DFT results

formula  space group  system  method  remark  result  expt.
AlB₂N₃  Cmc2₁  -  revPBE  doubtful: it includes the strain energy of another functional's geometry  enthalpy of mixing ΔH_mix from the P63mc end members AlN and BN 157.3 meV per atom  -
Mo₃Fe₃N  Fd3̄m  neutral Mo interstitial, 28-atom supercell  PBE  not the ground state  mean density of states in a window of roughly ±0.4 eV centred on EF 0.986 states/eV per atom; spin polarization ratio near the Fermi energy 0.69 %; net spin magnetisation per cell 11.41 μ_B; largest single-site spin moment (m_max) 1.497 μ_B  -
Hf₂ZrSe₆  C2/m  neutral Zr on the Hf site, 27-atom supercell  r2SCAN+D3(BJ)  -  average outward breathing displacement of the defect's nearest neighbours 0.019 Å; maximum host-atom displacement 0.020 Å  -
Si₄Ge₃C  P4̄3m  -  PBEsol  -  density 3.965 g/cm³; average nearest-neighbor distance ⟨dNN⟩ 2.143 Å; lattice parameter a 5.233 Å; average distance between Ge and its 4 nearest neighbours 2.364 Å; average distance between C and its 4 nearest neighbours 2.010 Å  -
fluorite-type CoSi₂(111) surface  -  slab thickness = 15.3 Å  r2SCAN  -  average nearest-neighbor distance ⟨dNN⟩ 2.288 Å; film thickness t from the outermost nuclear positions 13.59 Å; minimum nearest-neighbour distance 2.266 Å  -
SnGe₃AsS₂Cl  Pm  -  PET-MAD-S 1.6 (machine-learned potential)  doubtful: it includes the strain energy of another functional's geometry  enthalpy of mixing ΔH_mix from the Pm end members Sn₄AsS₂Cl and Ge₄AsS₂Cl 40.69 meV per atom  -
HfTiO₄  P2₁/m  -  PBEsol  -  maximum zone-centre vibrational frequency of the computational cell 988.9 cm-1  -
Ni₂GeSi  P2₁/m  -  PBE  -  minimum nearest-neighbour distance 2.288 Å  -
Ag₂CuAl(010) surface  Cm  slab thickness = 7.4 Å  LDA  -  mean density of states in a window of roughly ±0.2 eV centred on EF 0.358 states/eV per atom  -
Bi₂Sb₂SeTe₅  C2/m  ultrathin sheet, thickness 1 layer  PBE+D3(BJ)  -  formation energy from the elements -0.1 eV atom⁻¹  -
TiVO₄  Cmmm  -  PBE  -  mean density of states in a window of roughly ±0.4 eV centred on EF 0.426 states/eV per atom; spin polarization ratio near the Fermi energy 90.34 %; largest single-site spin moment (m_max) 0.930 μ_B  -
MoRuSi(110) surface  F4̄3m  slab thickness = 8.1 Å  r2SCAN  -  work function Φ 4.4 eV  -
orthorhombic OsB₂(100) surface  Pmmn  slab thickness = 4.3 Å  MS2  doubtful: it includes the strain energy of another functional's geometry  surface energy per unit area 3.1 J/m2  -
MnP-type RuP  -  -  PBEsol  -  lattice parameter a 5.493 Å; b-axis length 3.112 Å; unit cell dimension c 6.152 Å; density 8.339 g/cm³; average nearest-neighbor distance ⟨dNN⟩ 2.345 Å; minimum nearest-neighbour distance 2.345 Å  a = 5.524, c = 6.128 Å (orthorhombic Pnma, 300 K, powder XRD, on the paper's own axes), density = 8.194 g/cm³ (x-ray)
InS  P6₃/mmc  ultrathin sheet, 4 ML  PBE+D3(BJ)  -  ionization potential 5.9 eV  -
Al₃GaB₂P₆  Pm  -  PW91  doubtful: it includes the strain energy of another functional's geometry  enthalpy of mixing ΔH_mix from the Pm end members Ga₂BP₃ and Al₂BP₃ 3.543 meV per atom  -
Ga2Al3Sb5  Cm  (11-20) surface, 4.3 Å film  HSE06  -  ionization potential 5.4 eV  -
FePdSi2  P21  (001) surface, 14.0 Å film  PET-OMat-S (machine-learned potential)  -  surface energy per unit area 1.5 J/m2  -
B11 TiAg(100) surface  -  slab thickness = 8.6 Å  PET-OMat-S (machine-learned potential)  -  surface energy per unit area 1.5 J/m2  -
Cd₂HgSeTe₂(112̄0) surface  P3m1  slab thickness = 9.0 Å  r2SCAN  -  theoretical direct band gap 1.334 eV  -
In₄GaP₄As(010) surface  Cm  slab thickness = 8.2 Å  PBE+D3(BJ)  -  CBM depth below vacuum 3.8 eV  -
In₇As₄Sb₃  P1  Ga replacing In (site 2 of 4), on 1 of 14 sublattice sites  r2SCAN  -  lattice parameter a 6.276 Å; b-axis length 7.666 Å; unit cell dimension c 9.921 Å; mean dopant–neighbour distance over the 4 closest atoms 2.551 Å; relative change in volume per atom -1.563 %  -
Ta2BP  R-3m  (11-20) surface, 6.7 Å film  r2SCAN+rVV10  -  surface energy per unit area 2.8 J/m2  -
PtPdTe₄  P2₁/c  -  SevenNet-l3i5 (machine-learned potential)  -  wavenumber of the lowest-lying optical phonon at the Brillouin zone centre (negative if imaginary) 35.16 cm-1  -
Al₆AsP₃Sb₂  C2  -  PBEsol  doubtful  total (electronic + ionic) dielectric constant 12  -
theta-Al2Cu  I4/mcm  -  vdW-DF-cx  -  mean density of states in a window of roughly ±0.2 eV centred on EF 0.335 states/eV per atom  -
Au₂Ge  I4₁/amd  -  PBEsol  -  volume 19 Å3/atom  -
ZrSnN₂Cl₂  -  ultrathin sheet  PBEsol  -  lattice parameter a 3.486 Å; b-axis length 6.330 Å; average nearest-neighbor distance ⟨dNN⟩ 2.300 Å; thickness between the outermost atoms 6.411 Å; average distance between Zr and its 4 nearest neighbours 2.161 Å  -
TiMo3CN  Imm2  (010) surface, 8.5 Å film  PBEsol  -  mean density of states in a window of roughly ±0.2 eV centred on EF 0.701 states/eV per atom  -
InAlN₂(112̄0) surface  P3m1  slab thickness = 5.0 Å  r2SCAN  -  CBM depth below vacuum 4.3 eV  -
KI  -  thin film exposing the (001) face, roughly 10 Å in thickness, outermost K sites occupied by Na  PBEsol  -  CBM depth below vacuum 2.7 eV  -
Hf₃Co₂Ge₃(001) surface  Cmcm  slab thickness = 13.2 Å  SevenNet-l3i5 (machine-learned potential)  -  surface energy per unit area 1.4 J/m2  -